Simulation summary

crystal  symmetry  system  method  remark  result  experiment
cubic Ni6MnBi  Fm-3m  m/n superlattice, m = 1, n = 1  HSE06 hybrid DFT  -  density of states within about 0.4 eV of the Fermi level 0.332 states/eV per atom; spin polarisation near the Fermi level -11.51 %; largest spin moment on one atom 4.004 μB  -
rhombohedral CaPbTl2Se2Br2  R3m  m/n superlattice, m = 2, n = 2  r2SCAN+rVV10  -  electron effective mass 0.61 electron masses  -
KRbCu2C4  P4/mmm  2 + 2 superlattice  HSE06 hybrid DFT  -  formation energy 0.24 eV per atom  -
orthorhombic Nb3Si  Pmmn  -  PET-MAD-S 1.6 (machine-learned potential)  -  volume 17.0 Å³ per atom  Nb3Si (Pm-3m): volume 18.79 Å³/atom (diffraction)
monoclinic CaMgTaN3  C2  -  PBE0  -  calculated band gap 3.23 eV  -
Zr6CN2  P-31m  -  MACE-MPA-0 (machine-learned potential)  -  elastic constant C44 45.09 GPa; Poisson's ratio (Hill average) 0.284; longitudinal speed of sound in a polycrystal 5.812 km/s; transverse speed of sound in a polycrystal 3.192 km/s; elastic Debye temperature 414.9 K  -
monoclinic TiSnO4  P2/c  m/n superlattice, m = 1, n = 1  vdW-DF-cx  -  calculated band gap 2.49 eV  -
rhombohedral HfIrNiSi3  R3m  -  PET-OMat-S (machine-learned potential)  -  bulk modulus 163 GPa  -
monoclinic CuAuS2F2  P2/c  m/n superlattice, m = 2, n = 2  HSE06+D3(BJ)  doubtful: it relaxed to a cell whose proportions differ from the given one's by over 8%  volume 16.4 Å³ per atom  -
silicon disulfide  -  2D form, parallel-stacked bilayer with S directly above non-interfacial S  HSE12s  -  ionization energy 7.08 eV  -
monoclinic Ti2Cu3Ag3  P21/m  m/n superlattice, m = 2, n = 2  r2SCAN meta-GGA  -  mean distance from Cu to its 12 nearest neighbours 2.717 Å; mean distance from Ag to its 12 nearest neighbours 2.807 Å  -
tetragonal Ti2Mo2GeSi  P4mm  -  vdW-DF3-opt2  -  density of states within about 0.4 eV of the Fermi level 0.882 states/eV per atom  -
tetragonal Hf2ZrGeN4O2  P4mm  m/n superlattice, m = 1, n = 1  HSE06 hybrid DFT  -  calculated band gap 0.88 eV  -
rock-salt InP  Fm-3m  -  GFN1-xTB (tight binding)  -  longitudinal speed of sound in a polycrystal 5.273 km/s; transverse speed of sound in a polycrystal 2.899 km/s; elastic Debye temperature 354.0 K  InP (F-43m): Debye temperature 321 K; InP (zincblende, F-43m): longitudinal speed of sound 5.13 km/s (300 K), transverse speed of sound 3.1 km/s (300 K)
hexagonal ZrVPt4Ga2  P-6m2  m/n superlattice, m = 1, n = 1  r2SCAN meta-GGA  -  density of states within about 0.4 eV of the Fermi level 0.463 states/eV per atom; shear modulus (Hill average) 48.06 GPa; Young's modulus (Hill average) 133.6 GPa; highest zone-centre vibration of the computed cell 233.5 cm⁻¹; Poisson's ratio (Hill average) 0.390; longitudinal speed of sound in a polycrystal 4.443 km/s  -
monoclinic Mg2SiGeO6  C2/m  m/n superlattice, m = 1, n = 1  rigid-ion Morse (force field)  -  volume 9.1 Å³ per atom  -
orthorhombic Cs2Cu2SSe  Amm2  -  DFT (PBEsol)  doubtful  hole mass (harmonic mean over directions) 0.515 m_e  -
triclinic Lu2TaNbO8  P-1  m/n superlattice, m = 2, n = 2  HSE06 hybrid DFT  -  calculated band gap 5.36 eV  -
tetragonal MnCoRu4Sb2  P4/mmm  m/n superlattice, m = 1, n = 1  r2SCAN meta-GGA  -  density of states within about 0.4 eV of the Fermi level 0.548 states/eV per atom; spin polarisation near the Fermi level 59.27 %; largest spin moment on one atom 3.697 μB  -
hexagonal Cu3Ir  P63/mmc  -  DFT-LDA  -  density of states within about 0.4 eV of the Fermi level 0.920 states/eV per atom  -
cubic indium(I) chloride  Fm-3m  -  HSE06 hybrid DFT  -  volume 33.8 Å³ per atom  InCl (P213): volume 29.56 Å³/atom (diffraction)
trigonal Nb4Co6SiGe  P-3m1  m/n superlattice, m = 1, n = 1  MACE-MPA-0 (machine-learned potential)  -  elastic Debye temperature 462.7 K  -
monoclinic Ti6TaNb  P21/m  m/n superlattice, m = 2, n = 2  r2SCAN meta-GGA  -  density 6.677 g/cm³; mean distance to the nearest neighbour 2.755 Å; lattice constant a 5.253 Å; lattice constant b 5.634 Å; lattice constant c 9.430 Å; β of the conventional cell 90.01 °  -
tetragonal KCuC2  P42/mmc  -  DFT (PBEsol)  doubtful  hole mass (harmonic mean over directions) 0.998 m_e  -
orthorhombic Ta2Nb2FePt  Cmmm  m/n superlattice, m = 2, n = 2  r2SCAN meta-GGA  -  volume 16.6 Å³ per atom  -
hexagonal CoPd2InSb  P-6m2  -  PBEsol+DMFT  -  calculated band gap 0.00 eV  -
anti-ThCr2Si2-type Gd2BiO2  -  -  PBEsol+SOC  -  calculated band gap 0.00 eV  -
trigonal CaMg2Se3  P-3m1  -  PET-OMat-S+D3(BJ) (machine-learned potential)  -  formation energy -1.55 eV per atom  -
NbTaCo3Ag  R3m  -  r2SCAN meta-GGA  -  density 11.33 g/cm³; mean distance to the nearest neighbour 2.525 Å; lattice constant a 4.857 Å; lattice constant c 12.02 Å; mean distance from Ag to its 6 nearest neighbours 2.445 Å  -
2H-copper gallium oxide  -  -  DFT-LDA  -  calculated band gap 1.00 eV  CuGaO2 (delafossite): optical gap 3.6 eV (direct absorption edge)
tetragonal Sr2Pt6BC  P4mm  m/n superlattice, m = 2, n = 2  DFT (PBEsol)  -  formation energy -0.41 eV per atom  -
orthorhombic PdTeS  P212121  -  vdW-DF3-opt2  doubtful: it includes the strain energy of another functional's geometry  formation energy -0.28 eV per atom  -